First-principles data

| Crystal | Space group | Functional | Remark | Computed energy gap [eV] | measured |
|---|---|---|---|---|---|
| LuIrSe3 | Pnma | hybrid DFT (HSE06) | - | 0.94 | - |
| Nd₂TeS₂ | P3̄m1, trigonal | hybrid DFT (HSE06) | 4f levels left out | 2.32 | - |
| TbNiIn | P6̄2m, hexagonal | DFT (PBE) | 4f levels left out | 0.00 | - |
| Sc₂NiAs | Fm3̄m, cubic | DFT (r2SCAN) | - | 0.00 | - |
| TlAgLu₂Se₄ | R3̄m, rhombohedral | hybrid DFT (HSE06) | - | 2.13 | - |
| pyrolusite (manganese dioxide) | - | hybrid DFT (HSE06) | - | 2.15 | band gap 0.26 eV (β) |
| ZnMnSe₂ | P4̄m2, tetragonal | DFT (r2SCAN) | - | 2.19 | - |
| Ga3SeS2 | C2/m | hybrid DFT (HSE06) | - | 2.77 | - |
| ordered ZnTe₀.₂₅S₀.₇₅ | I4̄2m, tetragonal | DD-r2SCANH with spin-orbit coupling | - | 3.03 | - |
| cubic copper diselenide | - | hybrid DFT (HSE06) | - | 0.00 | band gap 0 eV (a metal, no gap) |
| LaPd₆Bi | Fm3̄m, cubic | DFT (r2SCAN) | - | 0.00 | - |
| LiSrScF₆ | P2₁/c, monoclinic | DD-r2SCANH with spin-orbit coupling | - | 13.30 | - |
| Cs₂AgBSe₄ | P1̄, triclinic | hybrid DFT (HSE06) | - | 2.26 | - |
| RbTl3Te4 | I422 | hybrid DFT (HSE06) | - | 1.07 | - |
| Rb₂NiAs₂ | Pnma, orthorhombic | hybrid DFT (HSE06) | - | 1.70 | - |
| RbAlSe₂ | I4̄2d, tetragonal | hybrid DFT (HSE06) | - | 3.71 | - |
| Cs₈Lu₃Al₅O₁₆ | P2₁, monoclinic | DFT (r2SCAN) | - | 4.43 | - |
| Sr₄PbO₅ | P2₁/m, monoclinic | an optimally tuned hybrid with spin-orbit coupling | - | 4.25 | - |
| KBF4 | F-43m | hybrid DFT (HSE06) | - | 9.16 | - |
| FeAsS (iron arsenic sulfide) | Fdd2, orthorhombic | hybrid DFT (HSE06) | - | 0.91 | FeAsS (P21/c): band gap 0.78 eV |
| rock-salt silver chloride | Fm3̄m, cubic | HSEsol | - | 2.22 | band gap 3.2 eV (298 K) |
| Mg₂TiO₄ (magnesium orthotitanate) | Imma, orthorhombic | hybrid DFT (HSE06) | - | 5.22 | - |
| LaAu₂Cd | Fm3̄m, cubic | DFT (r2SCAN) | - | 0.00 | - |
| NaYPb | F4̄3m, cubic | hybrid DFT (HSE06) | - | 1.09 | - |
| Tl₂PdF₄ | P4/mmm, tetragonal | hybrid DFT (HSE06) | - | 3.01 | - |
| bismuthinite (Bi2S3) | Pnma | hybrid DFT (HSE06) | - | 1.98 | band gap 1.3 eV (298 K) |
| Ni₂WSi | P3m1, trigonal | DFT (r2SCAN) | - | 0.00 | - |
| BiCdO2Cl | P21/m | an optimally tuned hybrid with spin-orbit coupling | - | 4.53 | - |
| Cs2AgReCl6 | Fm-3m | DFT (r2SCAN) | - | 0.38 | - |
| BiCuF₆ | R3̄, rhombohedral | hybrid DFT (HSE06) | - | 3.78 | - |
| Pd(NO₃)₂ (palladium nitrate) | P2₁/c, monoclinic | hybrid DFT (HSE06) | - | 3.54 | - |
| RuBe2 | P4/nmm | DFT (r2SCAN) | - | 0.00 | RuBe2 (phase not stated): band gap 0 eV (a metal, no gap) |